{"formula": "Ca1 Cu2 Zn2", "sg": "I4/mmm", "case": "neutral copper-site vacancy (6-fold site), 30 atoms per supercell", "xc": "r²SCAN", "DOS within ~0.4 eV of E_F [states/eV per atom]": 0.435}
{"formula": "ordered Hf₀.₅Ti₀.₅TaSi", "sg": "Pmc2₁", "xc": "HSE03", "DOS within ~0.4 eV of E_F [states/eV per atom]": 0.464, "alloy formation enthalpy from the P4/mbm parent compounds TaTiSi and HfTaSi [meV/atom]": 4.930}
{"formula": "Co2 Cu3 Ti3", "sg": "P6̄2m", "case": "silver replacing copper, substitution level 1/9", "xc": "r²SCAN", "DOS within ~0.4 eV of E_F [states/eV per atom]": 0.621}
{"formula": "Pd2B", "sg": "Pnnm", "case": "In substituting for Pd, 1 in 16", "xc": "DFT-LDA", "DOS within ~0.4 eV of E_F [states/eV per atom]": 0.243}
{"formula": "Mg1 N1 Zr6", "sg": "P1̄", "xc": "vdW-DF-cx", "DOS within ~0.4 eV of E_F [states/eV per atom]": 0.988}
{"formula": "Ge2 Ta1 Ti1 Zr1", "sg": "Cmmm", "xc": "GGA-PBEsol", "DOS within ~0.4 eV of E_F [states/eV per atom]": 0.506, "G_Hill [GPa]": 97.43, "Young's modulus E in the Hill approximation [GPa]": 243.2, "highest zone-center phonon frequency of the computed cell [cm^-1]": 314.9, "alloy formation enthalpy from the P4/mbm parent compounds Ti₂TaGe₂ and Zr₂TaGe₂ [meV/atom]": 21.60, "ν_VRH": 0.248}
{"formula": "Se4 Sn1 Zr1", "sg": "Pmn2₁", "case": "titanium replacing zirconium, substitution level 1/4", "xc": "rVV10", "DOS within ~0.4 eV of E_F [states/eV per atom]": 0.382}
{"formula": "hcp Ag", "case": "substitutional niobium, substitution level 1/36", "xc": "r²SCAN", "remark": "doubtful", "DOS within ~0.4 eV of E_F [states/eV per atom]": 0.366}
{"formula": "C1 Hf2 Rh6", "sg": "Fm3̄m", "case": "neutral oxygen at an interstitial site, 36 atoms per supercell", "xc": "DFT-LDA", "DOS within ~0.4 eV of E_F [states/eV per atom]": 0.577}
{"formula": "Ca2 Cu1 Mg2 Se5", "sg": "Imm2", "xc": "DFT-LDA", "DOS within ~0.4 eV of E_F [states/eV per atom]": 0.401}
{"formula": "Ge7 Sn5", "sg": "Cm", "case": "indium replacing tin (site 2 of 5), substitution level 1/10", "xc": "GGA-PBEsol", "DOS within ~0.4 eV of E_F [states/eV per atom]": 0.156}
{"formula": "As1 C1 Nb1 Ta1", "sg": "P6₃mc", "case": "tungsten replacing tantalum, substitution level 1/8", "xc": "rev-vdW-DF2", "DOS within ~0.4 eV of E_F [states/eV per atom]": 0.356}
{"formula": "famatinite-type Cu₃AsSe₄", "xc": "rev-vdW-DF2", "DOS within ~0.4 eV of E_F [states/eV per atom]": 0.399}
{"formula": "Au1 Cu2 In1", "sg": "I4̄m2", "case": "platinum replacing gold, substitution level 1/9", "xc": "HISS", "DOS within ~0.4 eV of E_F [states/eV per atom]": 0.239}
{"formula": "Ag3 Ga2 Sr1", "sg": "P6/mmm", "xc": "HSE", "DOS within ~0.4 eV of E_F [states/eV per atom]": 0.391}
{"formula": "C1 In1 Nb1 V1", "sg": "P3̄m1", "case": "molybdenum replacing niobium, substitution level 1/8", "xc": "GGA-PBEsol", "remark": "doubtful: the average over energy may be far from the value at the Fermi level itself, and can even change the other way", "DOS within ~0.4 eV of E_F [states/eV per atom]": 0.595}
{"formula": "Rh3 W1", "sg": "P6₃/mmc", "case": "iron replacing rhodium, substitution level 1/18", "xc": "HSE", "remark": "doubtful: the cells may be in different spin or electronic states, so their differences needn't come from the stated change", "DOS within ~0.4 eV of E_F [states/eV per atom]": 0.415}
{"formula": "Mg1 O4 V2", "sg": "I4₁/amd", "xc": "TASK", "DOS within ~0.4 eV of E_F [states/eV per atom]": 0.561, "largest local spin magnetic moment μ_spin [μ_B]": 1.902, "expt.": "ordered moment = 0.7 μB (for V, neutron diffraction)"}
{"formula": "TlPdF3", "sg": "Pm-3m", "case": "neutral Tl-on-Pd antisite, 40-atom cell", "xc": "HSE", "remark": "doubtful: the cells may be in different spin or electronic states, so their differences needn't come from the stated change", "DOS within ~0.4 eV of E_F [states/eV per atom]": 0.169}
{"formula": "AlB2-type ZrB₂", "xc": "mBEEF", "DOS within ~0.4 eV of E_F [states/eV per atom]": 0.102}
{"formula": "B2 Mo3", "sg": "P4/mbm", "xc": "rMS-RPBEl", "DOS within ~0.4 eV of E_F [states/eV per atom]": 0.509}
{"formula": "C4 Hf1 Ta3", "sg": "Cmmm", "case": "neutral carbon-site vacancy (next to 1 Hf and 5 Ta), 32 atoms per supercell", "xc": "r²SCAN-L", "DOS within ~0.4 eV of E_F [states/eV per atom]": 0.281}
{"formula": "Si4 Ti5", "sg": "P4₁2₁2", "xc": "TM", "DOS within ~0.4 eV of E_F [states/eV per atom]": 0.627}
{"formula": "ordered HfPtSe₂.₅Te₁.₅", "sg": "Pm", "xc": "HSEsol", "remark": "doubtful: the average over energy may be far from the value at the Fermi level itself, and can even change the other way", "DOS within ~0.4 eV of E_F [states/eV per atom]": 0.108}